Calculated properties

orthorhombic Na₃LaH₂O₂ in Pmma, no. 51 by an estimate of Ce³⁺'s light (PBEsol ΔSCF and a learned potential's force constants) -> estimated Stokes shift of the Ce³⁺ emission 0.52 eV, estimated FWHM of each of the two Ce³⁺ emission bands at 300 K 309 meV
half-Heusler ZrPdGe in F-43m, no. 216 by r2SCAN+rVV10 -> total magnetic moment per atom 0.0 μ_B/atom
tetragonal Mg₅PtIn in P4/mmm, no. 123 by r²SCAN -> total magnetic moment per atom 0.0 μ_B/atom
ε-Cu₃Sn (021) surface in Pmmn, no. 59 by r2SCAN+rVV10 -> work function φ 4.5 eV